## KTaO3 [Pm-3m], +1% biaxial strain in the (001) plane
HSE06@PBE results
computed min. direct gap: 4.504 eV
experiment: unstrained KTaO3 (Pm-3m): smallest direct gap = 4.15 eV (295 K, spectroscopic ellipsometry)

## zinc-blende GaAs [F-43m], -1% biaxial strain in the (001) plane
r2SCAN+D3(BJ) results
computed min. direct gap: 1.129 eV
experiment: unstrained GaAs (zincblende, F-43m): band gap = 1.42 eV (297 K, earlier measurement quoted from literature)

## LiPN2 [I-42d], +2% uniaxial strain along [100]
GW (G₀W₀@PBEsol) results
computed min. direct gap: 6.253 eV

## ZnTe (zinc telluride) [F-43m, no. 216], -2.4% biaxial strain in the (001) plane
revPBE+D3(BJ) results
computed min. direct gap: 1.438 eV
experiment: unstrained ZnTe (cubic, F-43m): band gap = 2.26 eV (300 K)

## zincite (ZnO), at 8 GPa
DFT-r2SCAN results
computed min. direct gap: 1.297 eV
experiment: ZnO (P63mc) at ambient pressure: band gap = 3.2 eV (300 K)

## 3R-CuAlO2
BLYP results
computed min. direct gap: 2.693 eV

## zinc-blende InP [F-43m], +2.4% uniaxial strain along [110]
TPSS results
computed min. direct gap: 0.472 eV
experiment: unstrained InP (zincblende, F-43m): band gap = 1.42 eV

## Ga2ScN3 (gallium scandium nitride) [I-4m2, no. 119]
TASK results
computed min. direct gap: 3.609 eV